DFT results

LDA gives a (001)-oriented θ-CuGa2 surface (space group P4/mmm, no. 123) (17.3-Å-thick slab) a work function of 4.96 eV. LDA gives a (001)-oriented pyrite PdSe2 surface (6.1-Å-thick slab) a work function of 5.22 eV. As measured, PdSe2 (puckered pentagonal layered, Pbca) has a work function of 4.88 eV (film, 20 layers, Kelvin probe force microscopy). PBEsol predicts that a (110)-oriented TiTaSi4 surface (space group F222, no. 22) (4.2-Å-thick slab) has a work function of 3.95 eV. PBEsol predicts that substitutional vanadium on the chromium site in a sheet of GeCrTe3 (site fraction 1/6) has a work function of 5.02 eV.